{"compound": "Y2NiGa", "space_group": "P4/mmm", "method": "MACE-MPA-0 (machine-learned potential)", "remark": "without LO-TO splitting", "highest phonon wavenumber at q = 0 (without LO–TO splitting) [cm^-1]": 149}
{"compound": "AsSb", "space_group": "C2/m, no. 12", "method": "SevenNet-0 (machine-learned potential)", "cell volume per atom [Å³/atom]": 27.3, "experimental value": "AsSb (R-3m): volume 25.35 Å³/atom (diffraction)"}
{"compound": "Li4In2Al2Se3S5", "space_group": "P1, no. 1", "method": "DFT-r2SCAN", "theoretical Eg [eV]": 3.15}
{"compound": "ruthenium tetraoxide (RuO4)", "space_group": "C2/c, no. 15", "system": "(100) plane strained biaxially by -1%", "method": "PET-OMAD-S+D3(BJ) (machine-learned potential)", "cell volume per atom [Å³/atom]": 14.7}
{"compound": "calcium manganese iodide (Ca2MnI6)", "space_group": "P-31m, no. 162", "method": "PBEsol+DMFT", "theoretical Eg [eV]": 4.05}
{"compound": "intermetallic Fe3Mn2Pt4Cu3", "space_group": "P2/m, no. 10", "method": "DFT-HSE06", "remark": "doubtful: it includes the strain energy of another functional's geometry", "E_form [eV atom⁻¹]": -0.29}
{"compound": "RhCuF6", "space_group": "Cm", "method": "SevenNet-l3i5 (machine-learned potential)", "remark": "doubtful: it includes the strain energy of another functional's geometry", "E_form [eV atom⁻¹]": -1.43}
{"compound": "alpha-NbPd3", "system": "+3% biaxial strain parallel to (110), zero out-of-plane strain", "method": "DFT-PBEsol", "theoretical Eg [eV]": 0.00}
{"compound": "Hg2MgSeTe2", "space_group": "P3m1, no. 156", "method": "DFT-r2SCAN", "Voigt–Reuss–Hill shear modulus [GPa]": 14.54, "Hill-averaged Young's modulus [GPa]": 39.07, "c11 [GPa]": 67.74, "c12 [GPa]": 33.41, "c13 [GPa]": 26.59}
{"compound": "YAgSeTe", "space_group": "R-3m, no. 166", "system": "using the LaAgSeTe cell parameters", "method": "r2SCAN0", "theoretical lowest direct bandgap [eV]": 3.373}
{"compound": "NaAgCdSeS", "space_group": "P3m1, no. 156", "system": "-1.5% strain applied along the [1-100] axis", "method": "CHGNet 0.3.0 (machine-learned potential)", "cell volume per atom [Å³/atom]": 23.7}
{"compound": "intermetallic VCrIr6", "space_group": "P4/mmm, no. 123", "method": "DFT-PBEsol", "c44 [GPa]": 289.0, "Poisson's ratio (Voigt–Reuss–Hill average)": 0.223, "polycrystalline longitudinal sound velocity [km/s]": 5.895, "transverse sound velocity vt of the polycrystalline aggregate [km/s]": 3.521, "Debye temperature from elastic constants [K]": 486.4}
{"compound": "magnesium cadmium tin sulfide (Mg4CdSnS6)", "space_group": "P2/m, no. 10", "method": "DFT-PBEsol", "me* [mₑ]": 0.31}
{"compound": "intermetallic Pt3Ni5", "space_group": "R-3m, no. 166", "system": "at a pressure of 2.5 GPa", "method": "MS-B86bl", "theoretical Eg [eV]": 0.00}
{"compound": "Ge5Si4C3", "space_group": "Pm, no. 6", "system": "+3.6% [001]/[010] shear strain", "method": "vdW-DF2", "DOS near EF (about ±0.4 eV) [states/eV per atom]": 0.066}
{"compound": "A15 V3Au", "method": "r2SCAN+rVV10", "cell volume per atom [Å³/atom]": 14.0, "experimental value": "V3Au (Pm-3m): volume 15.57 Å³/atom (diffraction)"}
{"compound": "lithium magnesium cadmium fluoride (Li2MgCdF6)", "space_group": "P4/mmm, no. 123", "method": "r2SCAN+D4", "theoretical Eg [eV]": 2.87}
{"compound": "intermetallic LaAu4Al3", "space_group": "P4/mmm, no. 123", "method": "HISS", "remark": "without LO-TO splitting", "highest phonon wavenumber at q = 0 (without LO–TO splitting) [cm^-1]": 337}
{"compound": "manganese aluminum germanide (MnAl2Ge)", "space_group": "Cmcm, no. 63", "system": "(010) plane strained biaxially by -3%", "method": "DFT-PBEsol", "DOS near EF (about ±0.2 eV) [states/eV per atom]": 0.396, "near-EF spin polarization [%]": -22.38, "largest local spin magnetic moment μ_spin [Bohr magnetons]": 0.774, "E_strain [meV atom⁻¹]": 17.36, "average in-plane stress (tensile positive) [GPa]": -6.617}
{"compound": "aluminum selenide (AlSe2)", "space_group": "P-3m1, no. 164", "method": "OFR2", "DOS near EF (about ±0.2 eV) [states/eV per atom]": 0.675, "⟨vF⟩ [10⁵ m/s]": 5.112}
{"compound": "Y2TiCu6", "space_group": "P6/mmm", "method": "DFT-HSE06", "remark": "doubtful: it includes the strain energy of another functional's geometry", "E_form [eV atom⁻¹]": -0.03}
{"compound": "intermetallic LaCoIr", "space_group": "Imma, no. 74", "system": "at a pressure of 5 GPa", "method": "DFT-r2SCAN", "a-axis length [Å]": 5.160, "unit-cell parameter b [Å]": 5.421, "c-axis lattice parameter [Å]": 7.252, "D_calc [g/cm³]": 12.77, "average nearest-neighbour interatomic distance [Å]": 2.721, "shortest Ir nearest-neighbour distance [Å]": 2.605}
{"compound": "magnesium molybdenum indium oxide (Mg2MoInO6)", "space_group": "R3, no. 146", "system": "(0001) plane strained biaxially by -1%", "method": "DFT-r2SCAN", "largest local spin magnetic moment μ_spin [Bohr magnetons]": 0.852, "E_strain [meV atom⁻¹]": 2.529, "average in-plane stress (tensile positive) [GPa]": -3.419}
{"compound": "ordered Hf0.5Ti0.5O2", "space_group": "Cmmm, no. 65", "method": "BEEF-vdW", "Debye temperature from elastic constants [K]": 575.4}
{"compound": "Cr6InP", "space_group": "Pm-3", "system": "on the lattice of Cr6AlP", "method": "vdW-DF-cx", "DOS near EF (about ±0.2 eV) [states/eV per atom]": 0.718}
{"compound": "Ni5AuIn2", "space_group": "I4/mmm", "method": "HISS", "theoretical Eg [eV]": 0.00}
{"compound": "trisodium antimonate (Na3SbO4)", "space_group": "I-43m, no. 217", "method": "PBEsol+D3(BJ)", "cell volume per atom [Å³/atom]": 12.7, "experimental value": "Na3SbO4 (P2/c): volume 12.21 Å³/atom (diffraction)"}
{"compound": "yttrium silver oxide (YAgO3)", "space_group": "R-3c, no. 167", "method": "DFT-PBEsol", "DOS near EF (about ±0.2 eV) [states/eV per atom]": 0.197}
{"compound": "intermetallic IrNi3", "space_group": "C2/m, no. 12", "method": "rMS-RPBEl", "magnetization M [μB per atom]": 0.56}
{"compound": "SrSbAsO6", "space_group": "P-31m, no. 162", "method": "mBJ", "remark": "doubtful", "hole conductivity effective mass (directional harmonic mean) [mₑ]": 3.555}
{"compound": "ordered Mg0.5Zn0.5O", "space_group": "R-3m, no. 166", "method": "PBEsol+D3", "E_form [eV atom⁻¹]": -2.26}
{"compound": "ordered GeS1.5Te0.5", "system": "nanosheet, biaxial strain ε∥ = -1.6%", "method": "DFT-PBEsol", "remark": "doubtful", "vacuum work function [eV]": 5.08}